Calculations on tetragonal KSrI3 [P4/mbm] with HSE06@PBE yield a calculated smallest direct gap of 4.344 eV. Calculations on Janus SnSSe [P3m1] with PBE0@PBE yield a calculated smallest direct gap of 2.662 eV. When unstrained Li3TaO4 (alloy, Fm-3m) is measured, the smallest direct gap is 4.95 eV (diffuse reflectance). With GGA-PBEsol, we obtain for orthorhombic Li3TaO4 [Pmn2_1] ([001] axis strained by +1%, remaining dimensions unchanged) a calculated smallest direct gap of 5.437 eV. With HSE, we obtain for Zn4S3O [P3m1] (+1% biaxial strain in the (0001) plane) a calculated smallest direct gap of 2.133 eV. Calculations on orthorhombic ordered Hf0.5Ti0.5O2 [Pmn2_1] (under 6 GPa pressure) with vdW-DF-C09 yield a calculated smallest direct gap of 2.163 eV. Calculations on trigonal CdMgSSe [P3m1] with r²SCAN+D3(BJ) yield a calculated smallest direct gap of 2.001 eV. With GW (G0W0@PBE), we obtain for monoclinic AlB2N3 [Cm] a calculated smallest direct gap of 4.540 eV. Experimentally, SnO2 (rutile, P42/mnm) has a band gap of 3.7 eV (0 K). Calculations on trigonal SnO2 [P3_221] with r²SCAN yield a calculated smallest direct gap of 2.319 eV. Calculations on orthorhombic SnSi2O6 [C222] with rev-vdW-DF2 yield a calculated smallest direct gap of 3.228 eV. Calculations on orthorhombic W2MoSi6 [C222] (+2.4% uniaxial strain parallel to [100]) with HSEsol yield a calculated smallest direct gap of 0.921 eV. With GGA-PBEsol, we obtain for tetragonal Pb3SnTe4 [P4/mmm] a calculated smallest direct gap of 0.356 eV. Calculations on orthorhombic Si2N2O [Cmc2_1] (under biaxial strain of +1.2% in the (010) plane) with PBE0@PBE yield a calculated smallest direct gap of 7.039 eV.